Q: What does r²SCAN+rVV10, against HSE06's band edges give for interstitial Pd in Ag2HgGeTe2S2 [C2]?
A: The donor transition level below the conduction band minimum is 0.82 eV and the trap depth of the deepest defect level, relative to the nearest band edge is 0.04 eV.

Q: What does r2SCAN give for the (100) surface of Ti4WIr3 [I4/mmm]?
A: The vacuum work function is 4.64 eV.

Experimentally, Sn2Ta (Fddd) has a volume of 22.04 Å³/atom (diffraction).
Task: estimate the PBEsol result for Sn₂Ta [Fddd, No. 70].
Answer: average volume per atom 21.9 A^3/atom

Q: What does r2SCAN give for a (130)-oriented surface of CuTi₂N [Cmcm, No. 63]?
A: The specific surface energy is 2.03 J m⁻².

Task: estimate the r2SCAN result for AlPt₅Mn₂ [P4/mmm, No. 123].
Answer: average volume per atom 14.8 A^3/atom

Q: What does r²SCAN+rVV10 give for ZnHg₂Te₃ [Cc, No. 9]?
A: The average volume per atom is 32.3 A^3/atom.

Task: estimate the r²SCAN+rVV10 result for the (101) surface of KIn2Bi3 [P-421m].
Answer: specific surface energy 0.44 J m⁻²

Task: estimate the HSE06 result for BaZr2O5 [Pnma].
Answer: computed lowest direct bandgap 5.77 eV, calculated density 5.35 g/cc and energy above the convex hull of competing phases 68 meV atom⁻¹

Task: estimate the r²SCAN+rVV10 result for Li₂GeTe₃ [Cmc2₁, No. 36].
Answer: computed band gap E_g 1.03 eV

Task: estimate the r²SCAN+rVV10 result for Sn₃S₄ [R3̄m, No. 166].
Answer: bulk modulus 42 GPa

Task: estimate the evGW0 from r²SCAN result for Sn₂Na₄Si₃O₁₂ [R3̄c, No. 167].
Answer: evGW0 direct band gap 7.00 eV

In the lab, FeAl (Pm-3m) shows a volume of 12.32 Å³/atom (diffraction).
Task: estimate the r2SCAN result for iron monoaluminide (FeAl) [Pm3̄m, No. 221] (spin polarisation off).
Answer: average volume per atom 11.4 A^3/atom

Q: What does HSEsol give for Tl24CdZn7Cl40 [I-4m2]?
A: The computed band gap E_g is 3.90 eV.

Task: estimate the r2SCAN result for VTi₅C₃ [C2/m, No. 12].
Answer: shear modulus μ 92 GPa and tensile modulus 230 GPa

Task: estimate the r2SCAN result for Rh₃MgB₂ [P6/mmm, No. 191].
Answer: bulk modulus 218 GPa

Q: What does r2SCAN give for a (011)-oriented surface of Ga₇Cu₈BO₁₆ [P1, No. 1]?
A: The specific surface energy is 0.89 J m⁻².

Q: What does r2SCAN give for ZnCu₂Sr₂O₂S₂ [I4/mmm, No. 139]?
A: The net magnetic moment μ is 0.00 μB per atom.

Measurements on InBiS3 (Pnma) find a band gap of 1.3 eV (film, 500 nm, optical absorption).
Task: estimate the HSE06 with spin-orbit coupling result for InBiS₃ [P2₁/m, No. 11].
Answer: HSE06+SOC band gap 1.39 eV, VBM spin splitting (HSE06) 0.000 meV, HSE06 k-linear spin-splitting coefficient at the VBM 0.00 eV Å, HSE06 Rashba fraction of the VBM spin texture 0.00 %, CBM spin splitting (HSE06) 0.000 meV and CBM k-linear spin-splitting strength (HSE06+SOC) 0.00 eV Å

Q: What does r2SCAN give for Mg₄Sb₂O₉ [P3̄c1, No. 165]?
A: The shear modulus μ is 91 GPa and the tensile modulus is 230 GPa.

Task: estimate the HSE06 result for GaNaTe₂ [I4/mcm, No. 140].
Answer: formation energy per atom -0.70 eV atom⁻¹

Q: What does r2SCAN give for Ni₅Co₂Li [Fmm2, No. 42]?
A: The calculated density is 8.20 g/cc, the energy above the convex hull of competing phases is 32 meV atom⁻¹, the E_coh per atom is 4.27 eV atom⁻¹ and the D(E_F) is 0.70 per eV per atom.

Q: What does HSE06 give for Nb₂YO₅N [P1, No. 1]?
A: The computed lowest direct bandgap is 3.75 eV, the bandgap calculated with spin–orbit coupling (SOC) is 3.74 eV, the calculated density is 5.58 g/cc and the energy above the convex hull of competing phases is 57 meV atom⁻¹.

Task: estimate the r2SCAN result for PbHf₁₅Ge₁₆ [Cm, No. 8].
Answer: net magnetic moment μ 0.00 μB per atom

Task: estimate the PBEsol result for FeScSi [Pnma, No. 62].
Answer: calculated density 5.02 g/cc, energy above the convex hull of competing phases 0 meV atom⁻¹ and D(E_F) 1.09 per eV per atom